Computed values

YTaO4 (space group P21) by PBE (remark: doubtful: it includes the strain energy of another functional's geometry) → ΔHf -3.24 eV per atom [experiment: YTaO4 (M' monoclinic, P2/c): formation enthalpy = -2067 kJ/mol, or -3.571 eV/atom (powder, 298 K, oxide melt solution calorimetry with literature oxide enthalpies)]
2H-TaS2 (space group P63/mmc), sheet, 1 layer by PET-OMAD-S (machine-learned potential) (remark: doubtful: it includes the strain energy of another functional's geometry) → ΔHf -1.11 eV per atom
monoclinic WNbGe2Si2 (space group C2/m) by PET-MAD-S 1.6 (machine-learned potential) → ΔHf -0.21 eV per atom
rhombohedral MoSi7C8 (space group R3m) by LDA (remark: doubtful: it includes the strain energy of another functional's geometry) → ΔHf -0.12 eV per atom
orthorhombic ZnHg2CdS4 (space group Amm2) by SevenNet-l3i5 (machine-learned potential) → ΔHf -0.41 eV per atom
hexagonal Al3Si (space group P6_3/mmc) by TPSS → ΔHf 0.11 eV per atom
Cu2InAlO4 (space group Pnnm) by PBE+D3(BJ) (remark: doubtful: it includes the strain energy of another functional's geometry) → ΔHf -1.53 eV per atom
orthorhombic Sn2TiO6 (space group C222) by PBE → ΔHf -1.77 eV per atom
rhombohedral PbSnGe2 (space group R3m) by PBE → ΔHf 0.14 eV per atom
trigonal ZnHgCd2S4 (space group P3m1) by LDA → ΔHf -0.64 eV per atom
monoclinic GeSi5 (space group C2/m) by r²SCAN (remark: doubtful: it includes the strain energy of another functional's geometry) → ΔHf 0.01 eV per atom
ZnCdMn4S8 (space group F-43m) by SevenNet-l3i5 (machine-learned potential) → ΔHf -0.58 eV per atom